AuGa5Te8 (P-42m) by r2SCAN meta-GGA => density 5.966 g/cm³, mean distance to the nearest neighbour 2.639 Å, lattice constant a 5.957 Å, lattice constant c 12.28 Å, mean distance from the Au site to its 4 nearest neighbours 2.726 Å
BaMg2AgZn (I4mm) by PET-OMat-S (machine-learned potential) => volume 26.9 Å³ per atom
Mg3HgS2Se2 (R3m) by r2SCAN meta-GGA => static permittivity 9.2
Ta2NiAl3 (P63/mmc) by SevenNet-l3i5 (machine-learned potential) => bulk modulus 155 GPa
Cu3AsS2Se2 (C2) by DFT (PBEsol) => volume 19.3 Å³ per atom
Au4Zn3 (I4/mmm) by PET-OMat-S (machine-learned potential) (remark: without LO-TO splitting) => top optical phonon 155 cm⁻¹
TiNi2Pb (Fm-3m), on the lattice of TiNi2Sn by r2SCAN meta-GGA => net moment 0.00 μB per atom
BaSrCaAs2 (Cmc21) by TASK => hole mass (harmonic mean over directions) 0.744 m_e
Ni2AgCuIn2 (P3m1) by r2SCAN meta-GGA => density of states within about 0.2 eV of the Fermi level 0.454 states/eV per atom
YScGeO5 (C2/c) by MACE-MPA-0 (machine-learned potential) => volume 13.1 Å³ per atom
Be2Cd3STe4 (Imm2) by r2SCAN meta-GGA => volume 27.5 Å³ per atom
Ca2TeI2 (R-3m), on the lattice of Sr2TeI2 by optB88-vdW (remark: without LO-TO splitting) => top optical phonon 197 cm⁻¹
SrO2 (Pna21), on the lattice of CaO2 by HSE06+BSE => binding energy of the lowest direct exciton 2.247 eV, energy of the lowest bright exciton 5.142 eV, refractive index at 589 nm with excitons 1.907
Ca2AuGa (Fm-3m) by PBEsol+D3 => energy of formation -0.64 eV per atom
HfTaInAl (P4mm) by r2SCAN meta-GGA => density of states within about 0.2 eV of the Fermi level 0.426 states/eV per atom, Drude plasma energy (mean over directions) 4.352 eV, Drude plasma energy (in the basal plane) 4.673 eV, resistivity times mean free path, ρλ (mean over directions) 16.18 10⁻¹⁶ Ω m², resistivity times mean free path, ρλ (in the basal plane) 13.77 10⁻¹⁶ Ω m²
Ge2Si3C3 (P3m1), +3% shear strain between [11-20] and [1-100] by HSE06 hybrid DFT => lowest optical phonon at the zone centre (negative if imaginary) 60.24 cm⁻¹
1T-PdSe2 (P-3m1), -1% uniaxial strain along [0001] by HSE06 hybrid DFT => volume 20.1 Å³ per atom [lab value: unstrained PdSe2 (Pbca): volume = 21.20 Å³/atom (diffraction)]
HfTiTe4 (P2/m), at 6 GPa by r²SCAN+D3(BJ) => longest distance from Ti to its first shell of neighbours 2.749 Å, change in volume -12.65 %
α-TiPd, -1.2% biaxial strain in the (100) plane by HSE12 => volume 15.2 Å³ per atom [lab value: unstrained TiPd (Pm-3m): volume = 16.08 Å³/atom (diffraction)]
CaNi2As2 (I4/mmm), on the lattice of CaRu2As2 by r2SCAN meta-GGA => density of states within about 0.2 eV of the Fermi level 0.555 states/eV per atom, Drude plasma energy (mean over directions) 4.419 eV, Drude plasma energy (in the basal plane) 4.347 eV, Drude plasma energy (along c) 4.559 eV, resistivity times mean free path, ρλ (mean over directions) 13.13 10⁻¹⁶ Ω m², resistivity times mean free path, ρλ (in the basal plane) 13.23 10⁻¹⁶ Ω m² [lab value: unstrained CaNi2As2 (I4/mmm): plasma energy = 4.34 eV (single crystal, in the basal plane, 300 K, ab-plane reflectance)]
Li2SnO3 (Cmmm), +2.4% uniaxial strain along [100] by DFT (PBEsol) => theoretical smallest direct gap 2.486 eV
CdCN2 (R-3m), +1.6% biaxial strain in the (11-20) plane by TM => volume 13.4 Å³ per atom [lab value: unstrained CdCN2 (R-3m): volume = 13.10 Å³/atom (diffraction)]
Ba4P2O (Cmce), +1% biaxial strain in the (001) plane by DFT (PBEsol) => theoretical band gap 0.88 eV
PbAl2S4 (I422) by revTPSS => mean electron mass 0.27 electron masses